DFT results

Compound, Space group, System, Functional, Remark, top zone-centre optical mode [1/cm], measured
ZnCdCaS3, Cm, -, r²SCAN, without LO-TO splitting, 311, -
InCaGeH, P3m1, -, GGA-PBEsol, without LO-TO splitting, 1135, -
C40 TaGe2, -, at a pressure of 20 GPa, GGA-PBEsol, without LO-TO splitting, 291, -
Al2Mg2S2Se3, P-3m1, [1-100] axis strained uniaxially by -4.5%, PET-OMAD-S+D3(BJ) (machine-learned potential), without LO-TO splitting, 575, -
In2Pd3AgAu2, C222, -, GGA-PBEsol, without LO-TO splitting, 183, -
MgNa2H4, I4/mmm, -, HSE, without LO-TO splitting, 1516, -
HgCdSe2, Cm, (001) in-plane biaxial strain of -0.75%, Stillinger-Weber (force field), without LO-TO splitting, 248, -
In4HgP4Se, R3m, -, PET-OMat-S (machine-learned potential), without LO-TO splitting, 311, -
Cr5W3, P4/mmm, with the lattice vectors of V3Cr5, GGA-PBEsol, without LO-TO splitting, 371, -
BaRbSb, P63/mmc, -, AM05, without LO-TO splitting, 106, -
NiCoZr2, P21/m, (001) in-plane biaxial strain of -0.5%, r²SCAN, without LO-TO splitting, 222, -
MgBaAs2, P-6m2, -, GGA-PBEsol, without LO-TO splitting, 238, -
PbCd2S3, Imm2, +1.5% uniaxial strain along [001], r²SCAN, without LO-TO splitting, 286, -
B2CSe, I-42d, -, r²SCAN, without LO-TO splitting, 966, -
CuAg, Pm-3m, -, r²SCAN, without LO-TO splitting, 190, -
VS2, R-3m, (0001) in-plane biaxial strain of -1.6%, rVV10, without LO-TO splitting, 432, "unstrained VS2 (P-3m1): highest zone-centre phonon = 390 cm⁻¹ (powder, 5 K, far-infrared absorption in a CsI pellet)"